[r2SCAN+D4] Ta3Te2 (space group I4/mmm): modulus of rigidity (G) = 30 GPa, Young's modulus = 78 GPa
[r2SCAN+rVV10, averaged at 300 K] ZrSnO4 (space group Cmmm): ⟨m_h*⟩ = 1.81 m₀
[an optimally tuned hybrid with spin-orbit coupling] La2Pt2O7 (space group Fd-3m): computed band gap = 2.42 eV
[HSE] Li2GeTeO6 (space group R3): cell volume per atom = 10.4 Å^3/atom
[r2SCAN+rVV10] Nb3Ga (space group P4_2/n): cell volume per atom = 17.4 Å^3/atom; vs lab value: Nb3Ga (Pm-3n): volume = 17.21 Å³/atom (diffraction)
[r²SCAN] ZrTiZn2 (space group P4/mmm), (102) surface: WF = 4.25 eV
[r²SCAN] DyCu4Al8 (space group I4/mmm) (remark: 4f moments left out): net magnetic moment μ = 0.00 μ_B/atom
[r²SCAN] Sc4ZnGa3 (space group R-3m): heat of formation = -0.60 eV/atom
[r2SCAN+rVV10] LiBa8Ag7Te8F8 (space group I-4m2), (100) surface: E_surf = 0.73 J/m2
[r²SCAN] Lu2TiO5 (space group Cmcm): density = 7.15 g/cm3, energy relative to competing phases = 64 meV/atom, cohesive energy E_c = 7.08 eV/atom
[revTPSS] BaMg2 (space group P63/mmc), interstitial H (remark: in a cell of 12 atoms): H–host binding energy for a single guest atom = 0.40 eV, relaxation volume of one H interstitial = 2.5 Å³
[HSEsol] Al31Si16SbTe16 (space group P2): net magnetic moment μ = 0.00 μ_B/atom
[r²SCAN] La5Ni2Al3 (space group Cmcm): heat of formation = -0.42 eV/atom
[HSE] Y2Mo4O15 (space group P2_1/c): computed smallest valence-to-conduction band separation at the same k-point = 4.86 eV
[HSE] Cu3SbTe4 (space group I-42m): net magnetic moment μ = 0.00 μ_B/atom
[r²SCAN] Cu2CdSiTeSe3 (space group Cm): computed band gap = 0.69 eV
[RPBE] MoMn3B4 (space group Pm), (012) surface: RPBE adsorption energy of H = -0.464 eV, RPBE-calculated adsorption energy E_ads for CO = -1.37 eV, difference in adsorption energy (H minus CO) calculated with the RPBE functional = 0.90 eV
[r²SCAN] Tb4FeGa6Ge6 (space group Im-3m): cell volume per atom = 18.7 Å^3/atom
[HSE06+D3] Cu2ZnSiTe4 (space group I-4): net magnetic moment μ = 0.00 μ_B/atom
[r2SCAN+rVV10] TbCoSc6I12 (space group R-3): cell volume per atom = 33.0 Å^3/atom
[r2SCAN+rVV10] ScSbO3 (space group R3m), (10-10) surface: E_surf = 1.04 J/m2
[r2SCAN+rVV10] FeIr4 (space group I4/m): heat of formation = -0.07 eV/atom
[r2SCAN+rVV10] Si2BAs (space group R3m): bulk elastic modulus = 108 GPa
[r²SCAN] YCuTe2 (space group P3m1): net magnetic moment μ = 0.00 μ_B/atom
[r²SCAN] Lu2ZrO5 (space group P-1), spin polarization neglected: heat of formation = -3.79 eV/atom
[r2SCAN+rVV10] Ag3BiSe4 (space group C2/m): density = 7.75 g/cm3, energy relative to competing phases = 27 meV/atom, cohesive energy E_c = 3.03 eV/atom, DOS at the Fermi level = 0.38 per eV per atom
[r2SCAN, against HSE06's band edges] m-HfO2, point defect Pd_Hf: acceptor ionization energy = 2.39 eV, ionisation energy of the defect's deepest level with respect to the closer band edge = 2.55 eV
[r²SCAN] AlCr4Te8 (space group F-43m), (100) surface: adsorption energy of intact CH4 (r²SCAN) = -0.06 eV
[r²SCAN] BeSnP2 (space group I-42d), (100) surface: E_vac − E_VBM = 5.50 eV
[r2SCAN+U] Cu23VO24 (space group P-1): heat of formation = -0.85 eV/atom
[HSE06 with spin-orbit coupling where it matters, averaged at 300 K, over all directions] Cu2ZnGeTe3Se (space group Cm): direction-averaged hole mass from HSE06 = 0.36 m₀
[GGA-PBEsol] ZnWO4 (space group P2/c): cell volume per atom = 10.9 Å^3/atom; vs lab value: volume = 11.03 Å³/atom (diffraction)